Calculated properties

## SrMg2Sn2 [I4/mmm]
DFT-PBEsol results
electronic density of states near the Fermi level (within about 0.2 eV): 0.390 states/eV per atom
isotropic shear modulus μ (Hill approximation): 15.67 GPa
VRH Young's modulus: 41.74 GPa
c$_{11}$: 69.94 GPa
c$_{12}$: 20.38 GPa
c$_{13}$: 30.03 GPa

## CuAuIn4 [P4/mmm]
OFR2 results
electronic density of states near the Fermi level (within about 0.2 eV): 0.341 states/eV per atom

## Ti3NbSi2 [Cmmm]
DFT-PBEsol results
electronic density of states near the Fermi level (within about 0.2 eV): 0.800 states/eV per atom
isotropic shear modulus μ (Hill approximation): 60.93 GPa
VRH Young's modulus: 161.4 GPa
direction-averaged Drude plasma frequency: 3.431 eV
ρ × λ (directional average): 12.52 10⁻¹⁶ Ω m²
Poisson's ratio ν$_H$ in the Hill approximation: 0.324

## MgPtPd2 [P4/mmm]
LAK results
electronic density of states near the Fermi level (within about 0.2 eV): 0.911 states/eV per atom
Fermi velocity averaged over the Fermi surface: 3.860 10⁵ m/s

## Mn-Fe-Zn compound Mn$_2$FeZn [F$\bar{4}$3m, #216]
DFT-r2SCAN results
electronic density of states near the Fermi level (within about 0.2 eV): 0.852 states/eV per atom
Fermi velocity averaged over the Fermi surface: 3.381 10⁵ m/s
spin polarization P close to the Fermi level: -60.18 %
maximum atom-resolved spin moment: 3.786 μB

## Nb-Ni-Sn compound NbNiSn [F$\bar{4}$3m, #216]
TM results
electronic density of states near the Fermi level (within about 0.2 eV): 1.142 states/eV per atom
Fermi velocity averaged over the Fermi surface: 2.420 10⁵ m/s

## Mo-W-Al compound Mo$_2$WAl [P4/mmm, #123], on the lattice of Ti2WAl
LDA (VWN) results
electronic density of states near the Fermi level (within about 0.2 eV): 1.290 states/eV per atom
Fermi velocity averaged over the Fermi surface: 2.575 10⁵ m/s

## Ti$_6$Sc$_2$O (titanium scandium oxide) [P$\bar{3}$m1, #164]
DFT-r2SCAN results
electronic density of states near the Fermi level (within about 0.2 eV): 0.878 states/eV per atom

## L12 FePt3 [Pm-3m], +3% uniaxial strain along [110]
DFT-PBEsol results
remark: not the ground state
electronic density of states near the Fermi level (within about 0.2 eV): 1.152 states/eV per atom
Fermi velocity averaged over the Fermi surface: 3.066 10⁵ m/s
spin polarization P close to the Fermi level: -41.07 %
maximum atom-resolved spin moment: 3.283 μB
total energy per atom referenced to zero strain: 9.358 meV/atom
uniaxial tensile stress (negative in compression): 6.351 GPa
measured: unstrained FePt3 (Cu3Au type, Pm-3m): ordered moment = 3.3 μB (for Fe, 0 K, saturation moment)

## BaMn2Sb2 [I4/mmm], +3% uniaxial strain along [100], other dimensions held
DFT-PBEsol results
remark: not the ground state
electronic density of states near the Fermi level (within about 0.2 eV): 0.876 states/eV per atom
spin polarization P close to the Fermi level: -41.62 %
maximum atom-resolved spin moment: 3.526 μB
total energy per atom referenced to zero strain: 5.671 meV/atom
uniaxial tensile stress (negative in compression): 2.446 GPa
measured: unstrained BaMn2Sb2 (tetragonal ThCr2Si2-type, I4/mmm): ordered moment = 3.83 μB (single crystal, for Mn, 6 K, single-crystal neutron diffraction)

## Ta-Pd-Cu compound TaPd$_2$Cu [I4/mmm, #139]
DFT-HSE06 results
electronic density of states near the Fermi level (within about 0.2 eV): 0.390 states/eV per atom
Fermi velocity averaged over the Fermi surface: 2.816 10⁵ m/s

## Hf$_2$CN [P4/nmm, #129]
DFT-PBEsol results
electronic density of states near the Fermi level (within about 0.2 eV): 0.198 states/eV per atom

## Cu-In-Sn compound CuInSn [P4$_2$/mmc, #131]
DFT-r2SCAN results
electronic density of states near the Fermi level (within about 0.2 eV): 0.311 states/eV per atom
direction-averaged Drude plasma frequency: 7.523 eV
basal-plane Drude plasma energy ħω_p: 7.632 eV
Drude plasma frequency for light polarized along c: 7.300 eV
ρ × λ (directional average): 10.55 10⁻¹⁶ Ω m²
bulk resistivity × MFP, basal plane: 10.29 10⁻¹⁶ Ω m²

## Mg-Sc-Ni compound Mg$_2$Sc$_2$Ni [I4/mmm, #139], -1% biaxial strain in the (001) plane
rSCAN results
electronic density of states near the Fermi level (within about 0.2 eV): 0.526 states/eV per atom

## Ge$_7$C [Pmm2, #25]
DFT-r2SCAN results
electronic density of states near the Fermi level (within about 0.2 eV): 0.048 states/eV per atom

## Hf$_4$AlAsN$_2$ [P$\bar{6}$m2, #187]
HISS results
electronic density of states near the Fermi level (within about 0.2 eV): 0.255 states/eV per atom

## Ti-Rh compound TiRh$_5$ [Cmmm, #65], at 15 GPa
vdW-DF3-opt2 results
electronic density of states near the Fermi level (within about 0.2 eV): 1.017 states/eV per atom

## AgNiP (silver nickel phosphide) [I4/mmm, #139]
WC results
electronic density of states near the Fermi level (within about 0.2 eV): 0.642 states/eV per atom

## Rh-Al compound RhAl$_3$ [Pm$\bar{3}$n, #223]
DFT (LDA) results
electronic density of states near the Fermi level (within about 0.2 eV): 0.174 states/eV per atom

## MgPd2Cd [Fm-3m]
HSE03 results
electronic density of states near the Fermi level (within about 0.2 eV): 0.352 states/eV per atom
Fermi velocity averaged over the Fermi surface: 9.426 10⁵ m/s

## Pd$_3$Te$_2$ (palladium telluride) [R32, #155]
DFT-r2SCAN results
electronic density of states near the Fermi level (within about 0.2 eV): 0.331 states/eV per atom
direction-averaged Drude plasma frequency: 3.742 eV
basal-plane Drude plasma energy ħω_p: 3.691 eV
Drude plasma frequency for light polarized along c: 3.842 eV
ρ × λ (directional average): 21.93 10⁻¹⁶ Ω m²
bulk resistivity × MFP, basal plane: 22.18 10⁻¹⁶ Ω m²

## Sc3As2 [R-3m]
vdW-DF3-opt2 results
electronic density of states near the Fermi level (within about 0.2 eV): 0.867 states/eV per atom

## Ti-Ru compound Ti$_3$Ru [Immm, #71]
SCAN+rVV10 results
electronic density of states near the Fermi level (within about 0.2 eV): 1.015 states/eV per atom
Fermi velocity averaged over the Fermi surface: 2.775 10⁵ m/s

## SrHgIn2Ge [I4mm], -2.4% biaxial strain in the (110) plane
DFT (LDA) results
electronic density of states near the Fermi level (within about 0.2 eV): 0.304 states/eV per atom